| compound | symmetry | case | observed | method | remark | result |
|---|---|---|---|---|---|---|
| monoclinic HfZrSiTa | Pm, No. 6 | - | - | GGA-PBEsol | - | V/N 18.7 Å3/atom |
| trigonal ordered Si₁.₅Sn₀.₅C | P321, No. 150 | - | - | PET-OMat-S (machine-learned potential) | - | ΔEf 0.32 eV per atom |
| rhombohedral HfSi₄C₅ | R3m, No. 160 | - | - | WC | - | electron effective mass m* 0.95 m₀ |
| CuPt-ordered InP₀.₅As₀.₅ | - | biaxially strained by -1% in the (0001) plane | - | MACE-MPA-0 (machine-learned potential) | - | V/N 27.7 Å3/atom |
| rhombohedral MnSbO₃ | R3m, No. 160 | biaxially strained by -1% in the (0001) plane | - | GGA-PBEsol | - | perpendicular strain ε⊥ along the (0001) normal 0.745 % |
| orthorhombic InGa₂P₂As | Imm2, No. 44 | - | - | GFN1-xTB (tight binding) | - | lowest optical phonon frequency at Γ (imaginary shown as negative) 50.46 cm^-1 |
| cubic potassium lanthanum titanium oxide KLaTi₂O₆ | Fm3̄m, No. 225 | cell parameters taken from KLaHf₂O₆ | - | MACE-MPA-0 (machine-learned potential) | - | bulk elastic modulus 88 GPa |
| hexagonal Ti₃Co₃Ge₂Si | P6̄, No. 174 | - | - | r2SCAN meta-GGA | - | N(E) within ~0.2 eV of EF 0.681 states/eV per atom |
| orthorhombic intermetallic Ru₃Rh₂NiAl₆ | Immm, No. 71 | - | - | SevenNet-l3i5 (machine-learned potential) | without LO-TO splitting | ω_max(Γ) 350 cm^-1 |
| tetragonal hafnium zirconium niobium oxide HfZr₂NbO₈ | P4̄m2, No. 115 | biaxially strained by -3% in the (110) plane | - | GGA-PBEsol | - | V/N 10.3 Å3/atom |
| Cd2Pb2S3Se | P3m1 | - | - | GGA-PBEsol | - | harmonic average of the effective mass of holes over crystal directions 0.849 m₀ |
| rhombohedral Hf₂CN | R3̄m, No. 166 | - | - | rSCAN | - | N(E) within ~0.2 eV of EF 0.213 states/eV per atom |
| L10 FePd | P4/mmm | - | - | PET-OMat-S (machine-learned potential) | - | V/N 13.0 Å3/atom |
| delta-VN | - | - | volume = 8.82 Å³/atom (293 K, diffraction) | SevenNet-l3i5 (machine-learned potential) | - | V/N 8.8 Å3/atom |
| moschelite (HgI) | - | at 2 GPa | HgI (I4/mmm): band gap = 2.37 eV (at 300 K, by optical absorption, on a single crystal) | GW (G0W0 from PBE) | - | computed band gap 1.74 eV |
| galena (PbS) | - | biaxially strained by -0.75% in the (001) plane | unstrained PbS (Fm-3m): volume = 25.98 Å³/atom (200 K, diffraction) | PET-OMat-S (machine-learned potential) | - | V/N 26.7 Å3/atom |
| orthorhombic ordered Sn₀.₂₅Ge₀.₇₅O₂ | Cmmm, No. 65 | -3% [001] uniaxial strain | - | PBE0@PBE | - | computed band gap 3.63 eV |
| tetragonal tin zinc sulfide SnZnS₂ | P4̄m2, No. 115 | - | - | PET-OMat-S (machine-learned potential) | - | ΔEf -0.41 eV per atom |
| CeNi2SiGe | I4mm | +2.25% shear strain between [001] and [110] | - | GGA-PBE | - | ΔE vs. the undeformed cell 1.326 meV atom⁻¹; shearing stress 1.242 GPa |
| monoclinic Sb₂SeTe₂ | C2/m, No. 12 | (001) biaxial strain, ε∥ = +1.5%, ε⊥ = 0 | - | GGA-PBEsol | - | average nearest-neighbor distance 2.896 Å; min. Te–1NN distance 2.989 Å; maximum first-shell bond length around tellurium 3.198 Å |
| tetragonal indium silver tin oxide InAgSn₂O₆ | I4̄2m, No. 121 | - | - | r2SCAN meta-GGA | - | V/N 12.4 Å3/atom |
| SnSi2O6 | C2 | - | - | GGA-PBE | - | computed minimum direct energy gap 3.428 eV |
| AlTaO4 | Cmmm | +5.4% shear strain between [100] and [001] | - | PET-OMAD-S (machine-learned potential) | - | lowest optical phonon frequency at Γ (imaginary shown as negative) 105.4 cm^-1 |
| rhombohedral ScBN₂ | R3m, No. 160 | - | - | GGA-PBEsol | - | V/N 9.8 Å3/atom |